Computed values

Li$_{3}$GaGeSe$_{5}$ [Cc, monoclinic] by HSE06 -> calculated bandgap 2.68 eV
Ba$_{5}$Al$_{5}$Sn [P-6m2, hexagonal] by r2SCAN -> net magnetization 0.00 Bohr magnetons per atom
CsNi20Sn4Te8 [P4/mmm] by r2SCAN+rVV10 -> mean surface energy of the equilibrium morphology 0.38 J/m², surface area fraction of the dominant form on the equilibrium crystal shape 73 %, degree of elongation of the equilibrium particle shape 1
SrPb$_{2}$In$_{2}$O$_{8}$ [P2$_{1}$/m, monoclinic] by HSE06 -> calculated bandgap 1.24 eV
Fe2SiB2 [Cmmm] by r2SCAN -> net magnetization 0.53 Bohr magnetons per atom
DyFeSi [P4/nmm, tetragonal], compare: mixture by RPBE (remark: 4f levels left out) -> E$_{g}$ (RPBE) 0.00 eV
Dy2Ru2O7 [Fd-3m] by r2SCAN -> bulk modulus B$_{0}$ 213 GPa
Y3Si2 [P4/mbm] by r2SCAN -> density ρ 4.49 g cm⁻³, decomposition energy (negative if stable) 29 meV atom⁻¹, cohesive energy 5.12 eV atom⁻¹, N(E$_{F}$) 0.50 per eV per atom
RuSbS [P21/c] by r2SCAN -> net magnetization 0.00 Bohr magnetons per atom
ordered CoGa$_{0.5}$Al$_{0.5}$ [Fm-3m, cubic], (210) surface by r2SCAN -> vacuum work function 4.36 eV
Nb$_{3}$Ir$_{2}$SnO [Fd-3m, cubic] by r2SCAN -> heat of formation -0.85 eV atom⁻¹
lithium fluoride [P6$_{3}$/mmc, hexagonal] by r2SCAN -> mean atomic volume 9.3 Å³/atom; vs experiment: LiF (Fm-3m): volume 8.17 Å³/atom (diffraction)
T′-praseodymium cuprate by r2SCAN (remark: 4f moments left out) -> maximum local moment m$_{max}$ 0.48 μB, spontaneous magnetization 0.00 T, energy advantage of parallel spin alignment over the best alternative arrangement -43 meV per magnetic atom; vs experiment: ordered moment 0.4 μB (for Cu, neutron diffraction)
Ti6Ru7Be [R-3], (02-21) surface by r2SCAN -> vacuum work function 4.17 eV
ordered Ga$_{0.5}$Al$_{1.5}$O$_{3}$ [Pna2$_{1}$, orthorhombic] by HSE06 -> heat of formation -2.83 eV atom⁻¹
tsumoite (bismuth monotelluride) by r2SCAN+rVV10 -> calculated bandgap 0.00 eV